Computed values

| Formula | Space group | Case | Functional | Calculated direct gap E_g,dir [eV] | measured |
|---|---|---|---|---|---|
| Ga3AlN4 | Pmc21 | +3% uniaxial strain along [100] | HSE06@PBE | 3.341 | Ga3AlN4 (alloy, P63mc): band gap 3.95 eV (film, 106 nm, 300 K, spectroscopic ellipsometry) |
| PbSi5N8 | Pm, No. 6 | - | GFN1-xTB (tight binding) | 2.154 | - |
| ScInN2 | R-3m, No. 166 | +2% biaxial strain parallel to (0001), zero out-of-plane strain | r²SCAN | 2.433 | - |
| Bi5Sb3S12 | Pm, No. 6 | - | PBE0@PBE | 2.626 | - |
| SnSi2O6 | C2, No. 5 | +1% [100] uniaxial strain | LDA | 3.553 | - |
| GeZrO4 | P-4m2 | - | GW (G0W0@PBE) | 2.044 | - |
| LiZnP | F-43m | -2% biaxial strain in the (001) plane | HSE06@PBE | 2.523 | - |
| LaSnAlTiO6 | F-43m | -3.6% uniaxial strain along [001] | LDA (VWN) | 1.815 | - |
| alpha-Ga2O3 | R-3c, No. 167 | -0.5% (11-20) biaxial strain | HSE06@PBE | 4.206 | unstrained Ga2O3 (corundum, R-3c): smallest direct gap 5.32 eV |
| alpha-CdIn2Se4 | - | -2.4% [100] uniaxial strain | PBEsol | 0.875 | unstrained CdIn2Se4 (P-42m): smallest direct gap 1.72 eV (photocurrent spectral response in a photoelectrochemical cell) |
| 51R-SiC | - | +1.5% [0001] uniaxial strain | r2SCANh | 4.132 | unstrained SiC (cubic, F-43m): smallest direct gap 6.0 eV (300 K) |
| delafossite-type CuTaN2 | - | +1.2% (0001) biaxial strain | r²SCAN | 1.077 | - |
| Ga2PAs | Cm, No. 8 | uniaxial [100] strain of +3%, laterally clamped | HSE06@PBE | 1.540 | GaP0.5As0.5 (alloy, F-43m): smallest direct gap 2.04 eV (polycrystal, 1e+17 carriers per cm³, 300 K, electroreflectance) |
| chalcopyrite CuBS2 | - | +0.5% (001) biaxial strain | LDA | 1.604 | CuBS2 (I-42d): optical gap 3.61 eV (at an unstated temperature, by diffuse reflectance, on a powder) |
| layered hexagonal AlN | - | +2.4% [0001] uniaxial strain | GW (G0W0@PBE) | 4.535 | AlN (F-43m): smallest direct gap 5.93 eV (film, spectroscopic ellipsometry) |
| CaSrTi2O6 | Amm2, No. 38 | - | PBE | 2.530 | - |
| MgCdZn2Se4 | Pm | - | HSE06@PBE | 1.974 | - |
| TiSnS4 | - | sheet, on the lattice of ZrSnS4 | PBEsol | 0.642 | - |
| GaAl5As6 | Pmm2, No. 25 | -1% [010] uniaxial strain | PBEsol | 1.294 | - |
| HfZr3O8 | Immm | on the lattice of HfTi3O8 | HSE06 | 5.582 | - |
| K4Br3Cl | Im-3m | - | PBEsol | 4.150 | - |
| BaSrZr2O6 | Amm2, No. 38 | +2.4% (100) biaxial strain | LDA | 3.615 | - |
| Hf2TiSiO8 | I-4m2, No. 119 | - | mBJ | 4.828 | - |
| orthorhombic BaI2 | - | - | PBE+D3 | 3.553 | - |
| Ge2SbScTe5 | P3m1, No. 156 | - | LDA | 0.284 | - |
| Al3PAs2 | P3m1 | +2.4% biaxial strain in the (0001) plane | HSE06 | 2.504 | - |
| orthorhombic LiMgN | - | -3% (100) biaxial strain | PBE | 2.245 | unstrained LiMgN (alloy, Fm-3m): band gap 3.3 eV |
| La3ReO8 | Cmcm | - | PBEsol | 1.847 | - |
| cubic BAs | F-43m, No. 216 | +3.38% [001]/[110] shear strain | PBE0@PBE | 4.265 | unstrained BAs (F-43m): smallest direct gap 4.12 eV (298 K, ellipsometry) |
| KBaHfNbO6 | F-43m, No. 216 | - | r²SCAN | 2.881 | - |
| cubic BaF2 | - | - | GW (G0W0@PBE) | 9.556 | smallest direct gap 11.0 eV (far-UV reflectance) |
| AuAlZr2O6 | Pmm2, No. 25 | at 5 GPa | HSE06@PBE | 1.953 | - |